Calculations on AlBNP [P3m1] (at 5 GPa) with PBE yield a bulk modulus of 185 GPa.
With r2SCAN, we obtain for MoAl [Cmmm] a bulk modulus of 191 GPa.
Calculations on ordered Fe3Ge0.5Si0.5 [P4/mmm] with PET-OMat-S (machine-learned potential) yield a bulk modulus of 164 GPa.
Experimentally, Si (Cmcm) has a bulk modulus of 91 GPa (powder, synchrotron X-ray diffraction in a diamond anvil cell). Calculations on open-framework Si (Si24) with GFN1-xTB (tight binding) yield a bulk modulus of 72 GPa.
With MACE-MPA-0 (machine-learned potential), we obtain for NbMoB4 [Pmmm] a bulk modulus of 268 GPa.
Calculations on BiRuFe2O6 [R3] with SevenNet-0 (machine-learned potential) yield a bulk modulus of 114 GPa.
With PBEsol, we obtain for SrCaSn2O6 [Fm-3m] a bulk modulus of 160 GPa.
As measured, ZrC (Fm-3m) has a bulk modulus of 206 GPa (298 K). With r2SCAN, we obtain for rock-salt ZrC [Fm-3m] a bulk modulus of 231 GPa.
With MACE-MPA-0 (machine-learned potential), we obtain for CoPt2NiSi4 [Pm] a bulk modulus of 184 GPa.
Experimentally, TaC (Fm-3m) has a bulk modulus of 344 GPa (room-temperature experiment of Brown et al. 1966). With PBE, we obtain for WC-type TaC a bulk modulus of 297 GPa.
Calculations on CaBaO4 [P21/c] with MACE-MPA-0+D3(BJ) (machine-learned potential) yield a bulk modulus of 89 GPa.
With PET-OMat-S (machine-learned potential), we obtain for Ti3Ir3GeSi2 [P-62m] a bulk modulus of 200 GPa.
Calculations on CoHfF6 [Fm-3m] with PET-OMat-S (machine-learned potential) yield a bulk modulus of 81 GPa.
Calculations on LiZnPSe4 [I-4] with PET-MAD-S 1.6 (machine-learned potential) yield a bulk modulus of 28 GPa.
In experiments on BaF2 (Fm-3m), the bulk modulus is 55.5 GPa (single crystal, 295 K, from single-crystal elastic constants). With PBEsol, we obtain for cubic BaF2 a bulk modulus of 63 GPa.
Calculations on NaMgBi [P4/nmm] with PBEsol yield a bulk modulus of 26 GPa.
With SevenNet-0 (machine-learned potential), we obtain for Au2AgSn3 [R-3c] a bulk modulus of 69 GPa.
With SevenNet-0 (machine-learned potential), we obtain for NbMoCo10 [R-3] a bulk modulus of 194 GPa.
With r2SCAN+D3(BJ), we obtain for LaAlTe3 [P3m1] a bulk modulus of 26 GPa.
Experimentally, MoN (δ, hexagonal) has a bulk modulus of 345 GPa. With PBE, we obtain for WC-type MoN [P-6m2] a bulk modulus of 348 GPa.
With MACE-MPA-0 (machine-learned potential), we obtain for beta-AgLi [Pm-3m] a bulk modulus of 40 GPa.
Calculations on SnPbSSe [R3m] with PBEsol yield a bulk modulus of 57 GPa.
Experiment gives InN (rock-salt, Fm-3m) a bulk modulus of 163 GPa (high-pressure phase, zero-pressure value, energy-dispersive XRD). Calculations on B1 InN (using the ScN cell parameters) with LDA yield a bulk modulus of 340 GPa.
Calculations on cubic antiperovskite Ca3NAs with PBEsol yield a bulk modulus of 66 GPa.
With MACE-MPA-0+D3(BJ) (machine-learned potential), we obtain for CuSO3 [P21/m] a bulk modulus of 42 GPa.
Experimentally, LiNO3 (R-3c) has a bulk modulus of 40 GPa. Calculations on LiNO3 [R-3c] with LDA yield a bulk modulus of 57 GPa.
With GFN1-xTB (tight binding), we obtain for Al4SbAs2P [P-42m] a bulk modulus of 70 GPa.
With PBE+D3(BJ), we obtain for LiAgSe [F-43m] (using the LiAgS cell parameters) a bulk modulus of 94 GPa.
With PET-OMAD-S (machine-learned potential), we obtain for In4GaAlN6 [P3m1] a bulk modulus of 145 GPa.
Calculations on ordered Cd0.25Zn0.75Se [P-43m] with PBEsol yield a bulk modulus of 61 GPa.
Calculations on Zr2Nb2WRe [C2/m] with PBEsol yield a bulk modulus of 195 GPa.
In the lab, unstrained AlSb (zincblende, F-43m) shows a bulk modulus of 58 GPa. With r2SCAN, we obtain for AlSb (using the GaSb cell parameters) a bulk modulus of 62 GPa.